PBEsol run on YCo2Ga2 (I4/mmm) finished: volume per atom = 15.7 Å^3/atom
PBEsol run on In3B5P6As2 (R3m) finished: volume per atom = 15.9 Å^3/atom
r²SCAN run on SnGe5 (P21/m) finished: volume per atom = 24.8 Å^3/atom
PET-OMat-S (machine-learned potential) run on MgZn3Se2Te2 (P3m1) finished: volume per atom = 27.7 Å^3/atom
r2SCAN+D3(BJ)-ATM run on C4N5S3 (P-1) finished: volume per atom = 13.7 Å^3/atom [measured: volume 14.26 Å³/atom (293 K, diffraction)]
HSE06 run on BaAl4O7 (C2/c), +1.2% uniaxial strain along [001] finished: volume per atom = 13.9 Å^3/atom
r²SCAN run on YCrNi4 (F-43m) finished: volume per atom = 13.7 Å^3/atom
PBEsol run on ZrCuGe2 (P4/nmm) finished: volume per atom = 16.1 Å^3/atom
PBEsol run on Ni3Fe (Pmmm) finished: volume per atom = 10.6 Å^3/atom [measured: Ni3Fe (Pm-3m): volume 11.14 Å³/atom (diffraction)]
r²SCAN run on ordered Hf0.5Zr0.5Nb3N4 (Fmmm) finished: volume per atom = 11.0 Å^3/atom
PBEsol run on ordered HgSe0.125Te0.875 (Pmm2) finished: volume per atom = 33.9 Å^3/atom
r²SCAN run on Li2PbSnS2Se2 (P2), (001) biaxial strain, ε = +0.75% finished: volume per atom = 24.2 Å^3/atom
MACE-MPA-0 (machine-learned potential) run on ordered Sc4.5Al1.5N (P-3m1) finished: volume per atom = 18.8 Å^3/atom
r²SCAN run on CuSiO3 (R-3) finished: volume per atom = 8.9 Å^3/atom
optPBE-vdW run on Fe5Tl (P4/mmm) finished: volume per atom = 13.8 Å^3/atom
LDA run on ordered Ga0.5Al0.5P0.5As0.5 (Pmm2), P = 6 GPa finished: volume per atom = 20.0 Å^3/atom
PBEsol run on CaIn2GeO6 (R3), R3 order with 80% unlike pairs finished: volume per atom = 11.9 Å^3/atom
HSE06 run on ZrVCu2Pb4 (P4mm) finished: volume per atom = 21.5 Å^3/atom
PET-OMat-S (machine-learned potential) run on Nb2CoSb (P21/m) finished: volume per atom = 17.7 Å^3/atom
PET-OMat-S (machine-learned potential) run on CuHfF6 (R-3) finished: volume per atom = 15.1 Å^3/atom
PBEsol run on Ba2RuPbS6 (P4/mmm), P = 2 GPa finished: volume per atom = 23.7 Å^3/atom
r²SCAN run on Ru5RhPt2 (P3m1), uniaxial strain ∥ [11-20]: +1.5% finished: volume per atom = 14.2 Å^3/atom
r²SCAN run on Pt7Ge (Fm-3m) finished: volume per atom = 15.3 Å^3/atom
PET-MAD-S 1.6 (machine-learned potential) run on Cs3VO2S2 (Imm2) finished: volume per atom = 31.6 Å^3/atom
SevenNet-l3i5 (machine-learned potential) run on LaCuO3 (Pm-3m) finished: volume per atom = 11.6 Å^3/atom [measured: LaCuO3 (P4/mmm): volume 11.59 Å³/atom (diffraction)]
PBEsol+U+D3(BJ) run on K2Li4UO6 (P-3m1) finished: volume per atom = 12.9 Å^3/atom [measured: volume 13.64 Å³/atom (diffraction)]
PBEsol run on SnGe5SeTe5 (Cm) finished: volume per atom = 26.2 Å^3/atom
PBEsol run on MnCo5Ga2 (I4/mmm) finished: volume per atom = 11.4 Å^3/atom
r2SCAN+D3(BJ) run on Al2SSe2 (P-3m1) finished: volume per atom = 20.5 Å^3/atom
PBEsol run on BaGa4O7 (Pmn21), (001) biaxial strain, ε = -0.5% finished: volume per atom = 14.1 Å^3/atom
GFN1-xTB (tight binding) run on In3GaN3Sb (P3m1), uniaxial strain ∥ [0001]: +0.5% (remark: doubtful: this method may have relaxed the cell to another structure than the given one) finished: volume per atom = 17.3 Å^3/atom
PET-OMAD-S+D3(BJ) (machine-learned potential) run on ordered In0.5Ga0.25Al0.25Sb (R3m) finished: volume per atom = 30.5 Å^3/atom